Simulation summary

When orthorhombic Bi2S3 (Pnma) (-2% uniaxial deformation along [010]) is calculated with HSE06, the calculated band gap is 1.83 eV. Experiment gives unstrained Bi2S3 (orthorhombic, Pnma) a band gap of 1.3 eV.
We ran PBE+D3 on monoclinic AlInAsSb (Pm) (+1.5% uniaxial deformation along [100]) and found that its calculated band gap is 0.00 eV.
We ran HSE06@PBE on cubic Ga2PAs (F-43m) and found that its calculated band gap is 1.82 eV. Measurements on Ga2PAs (alloy, F-43m) find a band gap of 2.0 eV (300 K).
When hexagonal Ru6LaLuSi4 (P6/mmm) (biaxially strained by -2% in the (0001) plane) is calculated with r²SCAN, the calculated band gap is 0.00 eV.